{"formula": "GaS", "sg": "No. 166", "case": "isolated sheet, 1-layer-thick film", "xc": "PBE+D3", "valence band maximum below the vacuum level [eV]": 6.03, "experiment": "GaS (P63/mmc): ionisation energy 6.5 eV"}
{"formula": "Rb₂S (010)", "sg": "No. 62", "case": "10.1 Å thick film", "xc": "PBE+D3", "valence band maximum below the vacuum level [eV]": 2.31}
{"formula": "GeBiSbTe₄", "sg": "No. 160", "case": "isolated sheet, 2-layer", "xc": "r2SCAN+rVV10", "remark": "doubtful", "valence band maximum below the vacuum level [eV]": 4.34}
{"formula": "RbCl", "sg": "Pm-3m", "case": "(110) surface, 11.0 Å film", "xc": "DFT-PBEsol", "valence band maximum below the vacuum level [eV]": 5.49}
{"formula": "NaO3Br", "sg": "P213", "case": "(001) surface, 6.7 Å film", "xc": "DFT-r2SCAN", "valence band maximum below the vacuum level [eV]": 7.04}
{"formula": "WSSe", "sg": "No. 160", "case": "isolated sheet, 2-layer", "xc": "DFT (LDA)", "remark": "doubtful", "valence band maximum below the vacuum level [eV]": 5.85}
{"formula": "H₂CrO₂", "sg": "No. 36", "case": "isolated sheet, 1-layer-thick film", "xc": "rVV10", "remark": "not the ground state", "valence band maximum below the vacuum level [eV]": 2.84}
{"formula": "HfZrSnS₆", "case": "isolated sheet", "xc": "HSEsol", "valence band maximum below the vacuum level [eV]": 7.13}
{"formula": "LaCuO₂", "case": "slab cut parallel to the (112̄0) plane, approximately 8 Å thick, with Al on the outermost La sites", "xc": "DFT-PBE", "valence band maximum below the vacuum level [eV]": 5.34}
{"formula": "cuprite (Cu₂O)", "case": "(111) slab, 9.8 Å thick film", "xc": "HSE03", "valence band maximum below the vacuum level [eV]": 5.58, "experiment": "ionisation energy 5.54 eV (cuprite, simple cubic, (111) face, 300 K, photoemission with 6 eV laser light)"}
{"formula": "wurtzite InN (112̄0)", "case": "3.5 Å thick film", "xc": "DFT-PBE", "valence band maximum below the vacuum level [eV]": 5.39}
{"formula": "ordered Zr₀.₅Ti₀.₅O₂ (100)", "sg": "No. 119", "case": "5.8 Å thick film", "xc": "DFT (LDA)", "valence band maximum below the vacuum level [eV]": 6.92}